r2SCAN+rVV10 gives RaLu2O4 in Fd-3m an E_f of -3.5 eV per atom.
r2SCAN+U predicts that BaNiO2 in I-42d, tetragonal has a largest local moment of 1.61 μB, a volume magnetization μ0M of 0.00 T and an energy by which FM order is favored over the best competing order of -13 meV per magnetic atom.
r2SCAN meta-GGA predicts that MoP2 in Cmc21, orthorhombic has a net magnetic moment μ of 0.0 μ_B/atom.
r2SCAN+D4 gives RhTe6Cl3 in R-3c, rhombohedral a D_calc of 5.51 g/cc.
r2SCAN meta-GGA gives Na2MnSe3 in C2/m, monoclinic a net magnetic moment μ of 0.0 μ_B/atom.
r2SCAN meta-GGA predicts that LaBeAl in P-6m2, hexagonal has a B0 of 62 GPa.
r2SCAN+U predicts that RbMnVO4 in P63, hexagonal has a largest local moment of 3.96 μB, a volume magnetization μ0M of 0.00 T and an energy by which FM order is favored over the best competing order of -7 meV per magnetic atom.
vdW-DF-cx gives w-BN in P63mc, hexagonal a V/N of 6 Å³/atom. Measurements on BN (F-43m) find a volume of 5.91 Å³/atom (diffraction).
r2SCAN meta-GGA gives MnO in I-4m2 a calculated lowest direct bandgap of 0.62 eV.
r2SCAN meta-GGA predicts that Mo7B2C3 in C2/m has a modulus of elasticity in shear of 158.5 GPa and an E of 407 GPa.
r2SCAN+rVV10 gives Hg2TiSe2 in P-3m1 a net magnetic moment μ of 0.0 μ_B/atom.
r2SCAN meta-GGA gives CaZr2CN2 in P-3m1, trigonal a V/N of 13 Å³/atom.
r2SCAN meta-GGA predicts that KTlF4 in P4/mmm, tetragonal has a net magnetic moment μ of 0.0 μ_B/atom.
r2SCAN meta-GGA gives GdTa5Os4 in P4/m, tetragonal a V/N of 17 Å³/atom.
r2SCAN meta-GGA gives Li2CoS2 in Fdd2, orthorhombic a calculated lowest direct bandgap of 1.62 eV.
r2SCAN+U gives FeF4 in P1, triclinic a calculated lowest direct bandgap of 0.80 eV.
GGA-PBE gives Nd2RuOs3B4 in C2 an E_f of -0.4 eV per atom.
r2SCANh gives PbBeO2 in P3121, trigonal a V/N of 12 Å³/atom.
GGA-PBE predicts that KSnF5 in P63/mmc, hexagonal has a V/N of 36 Å³/atom.
PET-OMAD, Reuss's bound at 300 K (on a structure that the potential relaxed and DFT didn't) predicts that TaBO4 in I41/amd, tetragonal has a bulk modulus in the Reuss approximation at 300 K computed with a machine-learned force field of 269 GPa.
DD-r2SCANH with spin-orbit coupling predicts that LiAuF2 in R-3m, rhombohedral has a lowest direct band-to-band transition energy minus band gap in DD-r2SCANH of 1.23 eV.
r2SCAN meta-GGA gives Rb2Mn2OSe2 in I4/mmm, tetragonal a calculated band gap Eg of 1.3 eV.
r2SCAN meta-GGA gives RbHgF3 in P4/mmm, tetragonal a D_calc of 6.46 g/cc, an energy relative to competing phases of -26 meV per atom and an atomisation energy per atom of 2.94 eV per atom.
r2SCAN meta-GGA gives Re2MnNiSi2 in Ama2, orthorhombic a V/N of 12 Å³/atom.